First-principles data

[HSE06] MgCd2O3 (P3m1): theoretical minimum vertical band gap = 1.607 eV
[HSE06] Al2 In1 N4 Sc1 (P3m1, #156), (11-20) surface, 5.0 Å film: theoretical minimum vertical band gap = 2.299 eV
[HSEsol] 4H diamond (C) (P63/mmc), (0001) surface, 4.1 Å film, hydrogen-capped: theoretical minimum vertical band gap = 3.877 eV [lab value: bulk C (diamond, Fd-3m): smallest direct gap 7.3 eV (Γ25'v to Γ15c)]
[HSE06@PBE] CdZn2O3 (C2): theoretical minimum vertical band gap = 1.709 eV
[HSE06@PBE] GeSiO4 (C2/m): theoretical minimum vertical band gap = 6.339 eV
[r²SCAN] tetragonal Sr2MgWO6, (100) surface, 8.4 Å film: theoretical minimum vertical band gap = 2.132 eV [lab value: bulk Sr2MgWO6 (I4/m): optical gap 3.6 eV (onset of absorption, approximate)]
[LDA] Ge2 O6 Ti1 (C2, #5): theoretical minimum vertical band gap = 4.430 eV
[HSE06] β-Si3N4 (P63/m, #176), (0001) surface, 4.4 Å film: theoretical minimum vertical band gap = 2.653 eV [lab value: bulk Si3N4 (cubic spinel, Fd-3m): band gap 4.8 eV (powder, soft X-ray absorption and emission spectroscopy)]
[HSE06@PBE] Ba1 F4 Sn1 (P4/nmm, #129), 2D form, 2 layers: theoretical minimum vertical band gap = 4.341 eV
[PBE+D3(BJ)] Ga1 In1 Se1 Te1 (Cm, #8): theoretical minimum vertical band gap = 0.306 eV
[HSE06@PBE] Cl1 Cs1 I1 Tl1 (P4mm, #99): theoretical minimum vertical band gap = 3.234 eV
[HSE06] SC16 GaAs, (110) surface, 12.2 Å film: theoretical minimum vertical band gap = 0.762 eV [lab value: bulk GaAs (zincblende, F-43m): band gap 1.42 eV (297 K, earlier measurement quoted from literature)]
[HSE06@PBE] HfSiO4 (Cmmm): theoretical minimum vertical band gap = 3.737 eV
[HSE06@PBE] Al2 Ga1 In1 O6 (P-3m1, #164), (10-10) surface, 11.0 Å film: theoretical minimum vertical band gap = 3.301 eV
[HSE06] ordered Cd0.2Hg0.8S (Imm2, #44), (100) surface, 4.2 Å film: theoretical minimum vertical band gap = 2.242 eV
[PBEsol] Li2CdZnP2 (R3m), (11-20) surface, 4.2 Å film: theoretical minimum vertical band gap = 1.406 eV
[PBEsol] Al1 N1, (11-20)-cut slab, about 11 Å thick, with Ga for the outermost Al: theoretical minimum vertical band gap = 2.594 eV
[HSE06] chalcopyrite BeSiN2 (I-42d, #122), (110) surface, 10.1 Å film: theoretical minimum vertical band gap = 3.946 eV
[HSE06@PBE] O2 Si1 (Pna21, #33), (100) surface, 5.1 Å film: theoretical minimum vertical band gap = 7.506 eV [lab value: bulk O2 Si1 (P42/mnm): optical gap 8.75 eV (single crystal, 290 K, optical absorption threshold)]
[HSE06@PBE] CaBe2CS (P3m1), (11-20) surface, 3.4 Å film: theoretical minimum vertical band gap = 1.758 eV
[SCAN] ordered Sn0.5Ge0.5O2 (P21/c, #14), (010) surface, 9.3 Å film: theoretical minimum vertical band gap = 2.221 eV
[HSE06@PBE] ordered Ge0.25Si0.75O2 (Cmmm, #65), (010) surface, 9.1 Å film: theoretical minimum vertical band gap = 4.075 eV
[PBE0@PBE] Cd1 S1 Se1 Zn1 (P3m1, #156), (11-20) surface, 6.1 Å film: theoretical minimum vertical band gap = 3.834 eV [lab value: Cd0.5Zn0.5S0.5Se0.5 (wurtzite, P63mc): band gap 2.45 eV (film, 300 K, optical transmission)]
[HSE06@PBE] Mo1 S4 Se2 W2 (Cm, #8), 2D form, 2 layers: theoretical minimum vertical band gap = 2.182 eV